Benchmark for YPt2B2C (I4/mmm)

Band gap. Experiment gives 0 eV (LuNi2B2C type, a metal, no gap). Calculations give 0.00 eV with rev-vdW-DF2, 0.00 eV with hybrid DFT (HSE06), 0.00 eV with DFT-PBEsol, 0.00 eV with mBEEF, 0.00 eV with DFT (r2SCAN), 0.00 eV with WC, 0.00 eV with r2SCAN+SOC, 0.00 eV with DFT-PBE, 0.00 eV with r2SCAN-L, 0.00 eV with HSE12, 0.00 eV with r2SCAN+rVV10, 0.00 eV with HISS+SOC, 0.00 eV with DFT (LDA) and 0.00 eV with MS2.

Lattice constant a. In the lab it is 3.79 Å. Calculations give 3.777 Å with DFT (r2SCAN).

Superconducting temperature. In the lab it is 10 K (LuNi2B2C type). Calculations give 18 K with PBEsol+SOC, 20.1 K with anisotropic Eliashberg theory in r2SCAN, 19 K with r2SCAN, by McMillan's formula, 16.9 K with anisotropic Eliashberg theory in PBEsol, 19.5 K with isotropic Eliashberg theory in r2SCAN, 19 K with DFT (r2SCAN), 18 K with PBEsol+SOC, by McMillan's formula, 20 K with PBEsol+SOC, by Allen and Dynes formula, 16 K with isotropic Eliashberg theory in PBEsol and 21 K with r2SCAN, by Allen and Dynes formula.

Lattice constant c. Experiment gives 10.71 Å. Calculations give 10.8 Å with DFT (r2SCAN).